Simulation summary

Calculations on the neutral point defect Nb_{Mo} in orthorhombic intermetallic Ta6NbMo (space group No. 65) (32-atom host supercell) with GGA-PBEsol yield a density of states within about 0.4 eV of the Fermi level of 1.245 states/eV per atom.
With r²SCAN, we obtain for La2Pt6PdB (space group R-3m) a density of states within about 0.4 eV of the Fermi level of 0.519 states/eV per atom.
Calculations on the (010) surface of Ca2Ga3Al (space group Cm) (4.5 Å film) with HSE yield a computed band gap of 0.0 eV.
With r²SCAN, we obtain for tetragonal intermetallic Mg2ScCd (space group No. 139) a density of states within about 0.4 eV of the Fermi level of 0.487 states/eV per atom.
Calculations on the (0001) surface of rhombohedral intermetallic Ti3Mo2 (space group No. 166) (18.3-Å-thick slab) with GGA-PBEsol yield a density of states within about 0.2 eV of the Fermi level of 1.262 states/eV per atom.
With r²SCAN, we obtain for the (100) surface of orthorhombic intermetallic Y3Ir (space group No. 62) (10.7-Å-thick slab) a work function of 3.1 eV.
Calculations on orthorhombic intermetallic Zr3Fe (space group No. 63) with GGA-PBEsol yield a volume of 19 Å³ per atom. Experimentally, it has a volume of 20.09 Å³/atom (diffraction).
Calculations on orthorhombic GaIn3As2Sb2 (space group No. 38) with r²SCAN yield a computed gap between filled and empty levels of 0.000 eV.
Calculations on monoclinic intermetallic V7W2Mo2 (space group No. 12) with r²SCAN yield a density of states within about 0.4 eV of the Fermi level of 1.079 states/eV per atom.
With GGA-PBEsol, we obtain for the (110) surface of tetragonal intermetallic MgSc5Ni4 (space group No. 123) (8.9-Å-thick slab) a density of states within about 0.2 eV of the Fermi level of 0.771 states/eV per atom.
With GGA-PBEsol, we obtain for the (100) surface of W3Mo (space group P4/nmm) (6.3 Å film) a density of states within about 0.2 eV of the Fermi level of 1.222 states/eV per atom.
With PET-MAD-S 1.6 (machine-learned potential), we obtain for monoclinic Bi3Sc6Te2S (space group No. 12) a transverse speed of sound in a polycrystal of 2.381 km/s and an elastic Debye temperature of 270.0 K.
Calculations on trigonal GaRbSbH (space group No. 156) with r2SCAN+D4 yield a computed band gap of 1.0 eV.
With HSE, we obtain for Na2ThF6 (space group P321) a computed smallest direct gap of 9.104 eV.
With GGA-PBEsol, we obtain for the point defect Sn_{Mg} in AlB2-type MgB2 (1-in-24 replacement) a substitution energy of 2.0 eV.
Calculations on Hf2Fe2Ir4Co3NiGa4 (space group Fmm2) with GGA-PBEsol yield a formation energy of -0.5 eV per atom.